GGA-PBE run on monoclinic ordered Ta1.5Nb0.5O5 (Pm) finished: lattice constant a = 3.927 Å, lattice constant b = 3.863 Å, lattice constant c = 13.10 Å, β of the conventional cell = 90.05 °
GGA-PBE run on monoclinic YAl3P3N (Cm) finished: energy of formation = -0.87 eV/atom
GGA-PBE run on orthorhombic ordered Ta0.5Nb0.5As0.5P0.5 (Imm2), (100) surface plane, 8.4 Å film finished: density of states within about 0.2 eV of the Fermi level = 0.606 states/eV per atom
r²SCAN run on In3Ga4P5As2 (Cm), Se substituting for As (next to 3 Ga and 1 In), 1 in 4 finished: lattice constant a = 17.57 Å, lattice constant b = 4.084 Å, lattice constant c = 9.853 Å, mean distance from the doped site to its 4 nearest neighbours = 2.606 Å, change in volume per atom = 1.049 %
PET-OMAD-S (machine-learned potential) run on Pt2GeSi (Pmma) finished: energy of formation = -0.52 eV/atom
GLLB-SC run on wurtzite CdTe, (11-20) surface plane, 7.0 Å film finished: computed band gap = 3.04 eV; vs observed: CdTe (P63mc): band gap = 1.47 eV (film, UV-Vis absorption)
PET-MAD-S 1.6+D3(BJ) (machine-learned potential) run on monoclinic Bi3SbTe6 (Cm), ultrathin sheet, 1 layer finished: energy of formation = -0.19 eV/atom
MACE-MPA-0 (machine-learned potential) run on HfO2 (P42/nmc), (100) surface, 9.0 Å film finished: surface energy = 1.41 J/m2
SevenNet-l3i5 (machine-learned potential) run on cubic NiMg (Pm-3m), (110) surface plane, 6.4 Å film finished: surface energy = 1.06 J/m2
GGA-PBEsol run on MnVC2 (P-6m2), (11-20) surface, 4.0 Å film (remark: doubtful) finished: work function = 4.41 eV
GGA-PBE run on rhombohedral NbW4 (R-3m) finished: lattice constant a = 4.531 Å, lattice constant c = 13.88 Å
GGA-PBE run on B33 ZrNi (Cmcm), (001) surface, 6.1 Å film finished: work function = 3.81 eV